DFT results

We ran PBEsol on YFe3 [R-3m] (+1% biaxial strain in the (0001) plane) and found that its total magnetic moment per atom is 1.23 Bohr magnetons per atom. When unstrained YFe3 (R-3m) is measured, the saturation moment per atom is 1.25 μB.
We ran PBEsol on CrN6NbTi4 [P-3m1, No. 164] and found that its total magnetic moment per atom is 0.17 Bohr magnetons per atom.
We ran SCAN on Ni2Ti2N3F3 [R3] and found that its total magnetic moment per atom is 0.40 Bohr magnetons per atom.
When Cu2F6Mn [P21/c, No. 14] is calculated with r2SCAN, the total magnetic moment per atom is 0.33 Bohr magnetons per atom.
We ran r2SCAN on CsFe3O6Rb4 [I-42d, No. 122] and found that its total magnetic moment per atom is 0.21 Bohr magnetons per atom.
When Hf2NbCr2C5 [R3m] (spins alternating (10-10) planes) is calculated with r2SCAN, the total magnetic moment per atom is 0.00 Bohr magnetons per atom.
We ran r2SCAN on F4TlV [C2/c, No. 15] and found that its total magnetic moment per atom is 0.33 Bohr magnetons per atom.
We ran PBEsol on Co3Si2 [P-6m2, No. 187] and found that its total magnetic moment per atom is 0.26 Bohr magnetons per atom.
We ran PBEsol on corundum O3V2 [R-3c, No. 167] (+0.75% biaxial strain in the (0001) plane) and found that its total magnetic moment per atom is 0.44 Bohr magnetons per atom.
When LiMnSb2 [P4/nmm, No. 129] (on the lattice of MgMnSb2) is calculated with PBEsol, the total magnetic moment per atom is 0.00 Bohr magnetons per atom.
We ran LAK on double perovskite Ba2FeMoO6 (at 6 GPa) and found that its total magnetic moment per atom is 0.40 Bohr magnetons per atom. When Ba2FeMoO6 (Fm-3m) is measured, the net moment is 0.39 μB/atom (give or take 0.1, with Fe on 1.5% of the Mo sites, at 5 K, by SQUID magnetometry, on a polycrystal).
We ran PBE+U on Ba4Co2O7 [Cmce, No. 64] and found that its total magnetic moment per atom is 0.00 Bohr magnetons per atom.
We ran LDA on CrF6Sn [R-3, No. 148] and found that its total magnetic moment per atom is 0.45 Bohr magnetons per atom.
When MnTe [Cmcm, No. 63] is calculated with HSEsol, the total magnetic moment per atom is 0.00 Bohr magnetons per atom.
When CoFe2Pt [Immm, No. 71] is calculated with PBE, the total magnetic moment per atom is 1.95 Bohr magnetons per atom.
We ran PBE on FeMnO6Sr2 [Fm-3m, No. 225] (at 2.5 GPa) and found that its total magnetic moment per atom is 0.70 Bohr magnetons per atom.
When Fe3GeZr2 [P63/mmc, No. 194] is calculated with PW91, the total magnetic moment per atom is 0.67 Bohr magnetons per atom.
When TiAg [Pm-3m] is calculated with MS2, the total magnetic moment per atom is 0.55 Bohr magnetons per atom.
We ran LDA on cubic perovskite CrLaO3 (remark: not the ground state) and found that its total magnetic moment per atom is 0.60 Bohr magnetons per atom.
We ran PBE0 on Bi2FeAlO6 [R3] and found that its total magnetic moment per atom is 0.50 Bohr magnetons per atom.
We ran PBE on AsNiSr [P213, No. 198] and found that its total magnetic moment per atom is 0.00 Bohr magnetons per atom.
We ran PBEsol on MnPdSe2Te2 [P2/m, No. 10] and found that its total magnetic moment per atom is 0.40 Bohr magnetons per atom.
When hexagonal DyH3O3 [P63/m] is calculated with PBE, the total magnetic moment per atom is 0.71 Bohr magnetons per atom. In the lab, it shows a net moment of 1.37 μB/atom (along c, by magnetisation measurements, on a single crystal).
When La2ScV [Pmm2, No. 25] is calculated with SCAN, the total magnetic moment per atom is 0.66 Bohr magnetons per atom.
We ran LDA on FeO4Se [Cmcm, No. 63] (remark: not the ground state) and found that its total magnetic moment per atom is 0.35 Bohr magnetons per atom.
We ran LDA on BaMnAsCl [Cm] (+3.6% biaxial strain in the (001) plane) and found that its total magnetic moment per atom is 0.00 Bohr magnetons per atom.
When ReSSe [P3m1, No. 156] (on the lattice of WSSe) is calculated with r2SCAN+rVV10, the total magnetic moment per atom is 0.23 Bohr magnetons per atom.
We ran LDA on FePt2Ni [P4/mmm] and found that its total magnetic moment per atom is 1.16 Bohr magnetons per atom.
We ran PBE on CoO6Sr2Te [I4/m, No. 87] and found that its total magnetic moment per atom is 0.30 Bohr magnetons per atom.
We ran PBEsol on MnSe [P63/mmc, No. 194] (at 4 GPa) (remark: not the ground state) and found that its total magnetic moment per atom is 1.73 Bohr magnetons per atom.
We ran r2SCAN on Li2FeCoO4 [I-4m2] and found that its total magnetic moment per atom is 0.60 Bohr magnetons per atom.
When Mn4N [Pm-3m, No. 221] (+2.4% biaxial strain in the (111) plane, other dimensions held) is calculated with PBE (remark: doubtful), the total magnetic moment per atom is 0.27 Bohr magnetons per atom. Experiment gives unstrained Mn4N (Pm-3m) a saturation moment per atom of 0.2 μB (0 K).